Calculated properties

Within PBEsol, Rh2Co3Ni (C2/m) (+1% uniaxial strain along [001]) (remark: without LO-TO splitting) is found to have a highest phonon wavenumber at q = 0 (without LO–TO splitting) of 277 cm^-1.

tellurantimony (antimony telluride) (+1.6% strain applied along the [1-100] axis) was studied in rVV10 (remark: without LO-TO splitting), where its highest phonon wavenumber at q = 0 (without LO–TO splitting) equals 153 cm^-1. In experiments on unstrained Sb2Te3 (rhombohedral, R-3m), the highest zone-centre phonon is 165 cm⁻¹ (Raman spectroscopy).

Mg<sub>2</sub>CuGaSe<sub>4</sub> (I-42m, No. 121) (+0.8% strain applied along the [110] axis) was studied in r2SCAN (remark: without LO-TO splitting), where its highest phonon wavenumber at q = 0 (without LO–TO splitting) equals 302 cm^-1.

Within r2SCAN, NaIn2I3 (Immm) (remark: without LO-TO splitting) is found to have a highest phonon wavenumber at q = 0 (without LO–TO splitting) of 129 cm^-1.